Computed values

## LaYAl2O6 in Imm2
MACE-MPA-0 (machine-learned potential) results
remark: without LO-TO splitting
top optical phonon: 725 cm-1

## tetragonal Ca2TaO4 in I4/mmm
DFT-LDA results
density of states within about 0.2 eV of the Fermi level: 0.347 states/eV per atom

## tetragonal MnCuNi2Al4 in P4/mmm
MACE-MPA-0 (machine-learned potential) results
energy of formation: -0.44 eV/atom

## trigonal Cd2HgS3 in P3m1
DFT-LDA results
elastic constant C33: 98.71 GPa
elastic constant C44: 15.06 GPa
Poisson's ratio (Hill average): 0.376
longitudinal speed of sound in a polycrystal: 3.866 km/s
transverse speed of sound in a polycrystal: 1.725 km/s
elastic Debye temperature: 199.4 K

## trigonal Lu2CN2O2 in P-3m1
MACE-MPA-0 (machine-learned potential) results
lowest optical phonon at the zone centre (negative if imaginary): 92.17 cm⁻¹

## tetragonal Ti2Ir2Co2ZnAl in P-4m2
HSE06 hybrid DFT results
remark: doubtful
net moment: 0.12 μB/atom

## hexagonal CsFeI3 in P63/mmc, ferromagnetic order
HISS results
theoretical band gap: 3.80 eV

## tetragonal LuGa2Al2 in I4/mmm
SevenNet-l3i5 (machine-learned potential) results
energy of formation: -0.31 eV/atom

## tetragonal Ba2HgSe2F2 in P-4m2
WC results
mean electron mass: 0.27 m_e

## stannite-type Cu2CoGeSe4
DFT (PBEsol) results
remark: not the ground state
net moment: 0.30 μB/atom

## trigonal ordered Cs1.5Rb0.5KBi in P3m1
PET-MAD-S 1.6 (machine-learned potential) results
lowest optical phonon at the zone centre (negative if imaginary): 27.23 cm⁻¹

## tetragonal Fe4CoPt3 in P4/mmm
EAM (force field) results
remark: without LO-TO splitting
top optical phonon: 294 cm-1

## rhombohedral ScAuTe2 in R-3m, in the ScInTe2 lattice
DFT-LDA results
density of states within about 0.2 eV of the Fermi level: 0.382 states/eV per atom
mean Fermi velocity: 3.454 10⁵ m/s

## kawazulite (Bi2Te2Se), uniaxially strained by -1.5% along [1-100]
DD-r²SCANH results
theoretical smallest direct gap: 0.701 eV
measured: unstrained Bi2Te2Se (kawazulite, rhombohedral tetradymite-type, R-3m): band gap 0.3 eV (single crystal, 295 K, infrared reflectance with Kramers-Kronig analysis)

## S in Pnnm
HSE06+D3(BJ) results
theoretical band gap: 3.21 eV
measured: S (Fddd): band gap 2.5 eV

## tetragonal LaPdAuSn2 in P4/nmm, uniaxially strained by -0.75% along [110]
DFT (PBEsol) results
volume: 22.8 Å³/atom